- MoSi2-type Zr2Pd (I4/mmm): r²SCAN states at the Fermi level per eV per atom of its element (Zr 4d) 0.65, states at the Fermi level per eV per atom of its element (Pd 4d) 0.23
- LiAg3TiSe4 (P-43m): r2SCAN+rVV10 energy above hull 59 meV/atom, cohesive energy 3.66 eV/atom, density 5.14 g/cm³
- Sr3Rh3As2 (Pnma): r²SCAN energy of formation -0.81 eV/atom
- Rb3LiMn2Cl8 (P-3m1): r2SCAN+U+rVV10 field gradient Vzz (Li) -0.022 ×10²¹ V/m², field gradient's asymmetry (Li) 0.00, quadrupole coupling size (Li) 0.022 MHz, highest NQR line (Li) 0.011 MHz, field gradient Vzz (Mn) -3.67 ×10²¹ V/m², field gradient's asymmetry (Mn) 0.00
- CsAgCl3 (I4/mmm): r2SCAN+rVV10 field gradient Vzz (Cs) 0.24 ×10²¹ V/m², field gradient's asymmetry (Cs) 0.00, quadrupole coupling size (Cs) 0.020 MHz, highest NQR line (Cs) 0.004 MHz
- Ca2NiTaO6 (P21/m): r2SCAN+U states at Fermi level with spin-orbit coupling 0.17 per eV per atom
- LaIr2As2 (P4/nmm): r²SCAN (remark: metallic, and in good metals electrons carry most of the heat) electronic thermal conductivity by Wiedemann Franz at 300 K 14 W/(m K), bulk over shear modulus 2.47, longitudinal sound speed 4.59 km/s, transverse sound speed 2.35 km/s, mean sound speed 2.64 km/s, Debye temperature 296 K, minimum lattice thermal conductivity 0.73 W/(m K)
- ScMg2Pd9 (P4/mmm): r²SCAN bulk modulus 147 GPa
- Ca7Pd4Sn13 (P4/m): r²SCAN nearest neighbours (Pd–Sn) 2.64 Å, nearest neighbours (Sn–Sn) 2.83 Å, nearest neighbours (Ca–Sn) 3.21 Å
- La2Ga2Al (P4/mbm): r²SCAN colour CIELAB (L*) 81, colour CIELAB (a*) 0.00, colour CIELAB (b*) 3, colour CIELAB (C*) 3
- C6H6AgClN4O4 (P-1): r2SCAN+rVV10 gap slope with pressure -189 meV/GPa, calculated gap slope with log volume 2.76 eV, hydrostatic bulk modulus 14.6 GPa
- YMn7O12 (Im-3): r2SCAN+U permittivity at 633 nm (ε1) 0.99, permittivity at 633 nm (ε2) 1.2
- C12H12CaN2O8 (P21/c): r2SCAN+rVV10 calculated least direct gap 3.05 eV
- V4CAs2 (Pbam): r²SCAN resistivity times mean free path along worst axis 55.0 ×10⁻¹⁶ Ω m²
- perovskite SrHfS3 (Pnma): r²SCAN volume 22.8 Å³/atom
- Bi3(Se2O5)(SeO3)3F (P21): r²SCAN volume 16.3 Å³/atom; vs experimental value: volume = 15.92 Å³/atom (296 K, diffraction)
- Ag4AuSe2 (Cc): r²SCAN resistivity times mean free path along worst axis 61.9 ×10⁻¹⁶ Ω m²
- Sr2MnTaO6 (C2/m): HSE sizes of the largest moments within atomic spheres (Mn) 3.31 μB
- GaPaI6 (C2/m): r2SCAN+rVV10 mean Bader basin volume (Ga) 22.6 Å³, mean Bader basin volume (Pa) 21.0 Å³, mean Bader basin volume (I) 49.2 Å³
- NbSi (Pnma): r²SCAN mean Bader charge (Nb) 0.93 e, mean Bader charge (Si) -0.93 e
- Na5AgF6 (C2/m): r²SCAN energy of formation -2.64 eV/atom
- Ga2SbTe4Cl7 (P21/c): r2SCAN+rVV10 mean electron mass 1.40 m_e
- MgFe2Rh3 (P4/mmm): r²SCAN permittivity at 633 nm (ε1) 6.9, permittivity at 633 nm (ε2) 34
- V3Cr2Al (P4/mmm): r²SCAN mean Bader charge (V) 0.38 e, mean Bader charge (Cr) -0.45 e, mean Bader charge (Al) -0.24 e